caesium cadmium bromide (CsCdBr3) in Cmcm | HSEsol | theoretical lowest direct bandgap: 3.98 eV | crystallographic density Dx: 4.24 g/cm³ | energy relative to competing phases: 73 meV/atom [measured: CsCdBr3 (P63/mmc): optical gap 4.1 eV (experimental value quoted from earlier work); CsCdBr3 (hexagonal, P63/mmc): density 4.77 g/cm³]
NaScSe2 in Cmmm | DFT-r2SCAN | theoretical lowest direct bandgap: 1.67 eV